Computed values

| Formula | Symmetry | Case | observed | Functional | Result |
|---|---|---|---|---|---|
| AsNb2 | No. 139 | - | - | rev-vdW-DF2 | density of states within about 0.2 eV of the Fermi energy 0.722 states/eV per atom |
| AgAlZr | No. 187 | +0.75% [0001] uniaxial strain | - | BLYP | density of states within about 0.2 eV of the Fermi energy 0.734 states/eV per atom; average Fermi velocity 3.337 10⁵ m/s; total energy per atom referenced to zero strain 0.249 meV/atom; uniaxial normal stress (compression negative) 0.583 GPa |
| rhombohedral Sb | - | +2.25% shear deformation between [1-100] and [0001] | - | optB88-vdW | density of states within about 0.2 eV of the Fermi energy 0.064 states/eV per atom; total energy per atom referenced to zero strain 1.400 meV/atom; shear stress component 0.634 GPa |
| CoNiSi2Zr | No. 119 | +2% [001] uniaxial strain | - | GGA-PBEsol | density of states within about 0.2 eV of the Fermi energy 0.770 states/eV per atom; max. atomic spin moment m_s 0.000 Bohr magnetons; total energy per atom referenced to zero strain 2.692 meV/atom; uniaxial normal stress (compression negative) 3.359 GPa |
| Si2Sn3 | No. 44 | -0.5% [010] uniaxial strain | - | LDA | density of states within about 0.2 eV of the Fermi energy 0.075 states/eV per atom |
| Mg4AgCu | I422 | - | - | r²SCAN | density of states within about 0.2 eV of the Fermi energy 0.319 states/eV per atom; direction-averaged ω_p 7.131 eV; ħω_p,ab 7.426 eV; unscreened plasma frequency along c 6.501 eV; ρ_0λ averaged over transport directions 10.77 10⁻¹⁶ Ω m²; basal-plane ρλ 10.08 10⁻¹⁶ Ω m² |
| alpha-Ti | - | +2% [0001] uniaxial strain | unstrained Ti (P63/mmc): plasma energy = 2.52 eV (Drude fit by eye to infrared optical constants) | GGA-PBEsol | density of states within about 0.2 eV of the Fermi energy 1.144 states/eV per atom; average Fermi velocity 2.665 10⁵ m/s; direction-averaged ω_p 3.803 eV; ħω_p,ab 3.697 eV; unscreened plasma frequency along c 4.006 eV; ρ_0λ averaged over transport directions 11.76 10⁻¹⁶ Ω m² |
| AlPdPt2Ti3Zn2 | No. 38 | - | - | AM05 | density of states within about 0.2 eV of the Fermi energy 0.629 states/eV per atom |
| Au2GeSnTe4 | No. 42 | - | - | SCAN+rVV10 | density of states within about 0.2 eV of the Fermi energy 0.171 states/eV per atom |
| CGa2Ti6 | No. 123 | uniaxial [001] strain of +2%, laterally clamped | - | rMS-RPBEl | density of states within about 0.2 eV of the Fermi energy 0.992 states/eV per atom |
| Ag5In | No. 12 | - | - | mBEEF | density of states within about 0.2 eV of the Fermi energy 0.281 states/eV per atom |
| MoNbZr | No. 74 | - | - | vdW-DF-C09 | density of states within about 0.2 eV of the Fermi energy 1.047 states/eV per atom |